Calculated properties

crystal & symmetry & system & theory & remark & V/N [Å^3/atom] & experiment \\
\hline
gamma-Zn₃P₂O₈ & - & - & MACE-MPA-0 (machine-learned potential) & - & 12.9 & Zn3P2O8 (C2/c): volume = 12.80 Å³/atom (diffraction) \\
Fe₂Co₃Ni₃ & P4̄m2, #115 & +1.5% equibiaxial strain in (001) & DFT (PBEsol) & - & 10.7 & - \\
bcc ruthenium & - & - & DFT (PBE) & - & 14.2 & Ru (P63/mmc): volume = 13.57 Å³/atom (diffraction) \\
Nb₃Zr₂N₅ & R3̄m, #166 & - & DFT-LDA & - & 10.8 & - \\
PdPtNi₂O₄ & C2/m, #12 & -2.4% equibiaxial strain in (100) & MACE-MPA-0 (machine-learned potential) & - & 10.8 & - \\
Cd2Zn3S4Se & R3m & at 1.5 GPa & WC & - & 21.4 & - \\
TiTa₂NbO₈ & Immm, #71 & at 2 GPa & DFT (PBEsol) & - & 11.3 & - \\
Cd₈S₂Se₅Te & Pm, #6 & - & rev-vdW-DF2 & - & 23.2 & - \\
WPtSi & Cmcm & - & MACE-MPA-0 (machine-learned potential) & doubtful: it relaxed to a cell whose proportions differ from the given one's by over 8% & 15.0 & - \\
Sc₂RuAlO₆ & C2/m, #12 & at 12 GPa & DFT (PBEsol) & - & 10.3 & - \\
cubic palladium disulfide & - & - & SevenNet-0 (machine-learned potential) & - & 17.3 & PdS2 (Pbca): volume = 18.99 Å³/atom (diffraction) \\
Ca₂H₂ClBr & P4mm, #99 & -3% equibiaxial strain in (001) & optB88-vdW & - & 17.8 & - \\
ordered In₀.₅Al₁.₅O₃ & Cm, #8 & -0.8% equibiaxial strain in (001) & SevenNet-l3i5 (machine-learned potential) & - & 10.3 & - \\
Ruddlesden-Popper strontium orthotitanate & I4/mmm, #139 & -1% uniaxial deformation along [100] & r2SCAN meta-GGA & - & 13.6 & unstrained Sr2TiO4 (I4/mmm): volume = 13.58 Å³/atom (diffraction) \\
ordered Sn₁.₅Ge₀.₅C & P3m1, #156 & - & PET-OMat-S (machine-learned potential) & - & 20.5 & - \\
HgSnMgO3 & Pmm2 & at 12 GPa & DFT (PBEsol) & - & 12.3 & - \\
Li2InPb & Fm-3m & - & r2SCAN meta-GGA & - & 20.7 & - \\
Au₂O₃F & R3̄m, #166 & - & DFT (PBEsol) & - & 15.8 & - \\
L11 PtCu & - & -1% equibiaxial strain in (0001) & DFT-LDA & - & 13.0 & - \\
Li2TaNbO6 & Amm2 & - & DFT (PBE) & - & 14.4 & - \\
zinc-blende cadmium sulfide & - & at 2 GPa & PET-MAD-S 1.6 (machine-learned potential) & - & 24.6 & CdS (F-43m) at ambient pressure: volume = 24.81 Å³/atom (diffraction) \\
Zr2Co2In & P4/mbm & +3% uniaxial strain along [100] & DFT (PBEsol) & - & 16.6 & - \\
Zr₂Sn₃Al₃ & P4̄m2, #115 & - & DFT (PBE) & - & 20.7 & - \\
ZrTiCr2N4 & P2/m & - & DFT (PBEsol) & - & 9.5 & - \\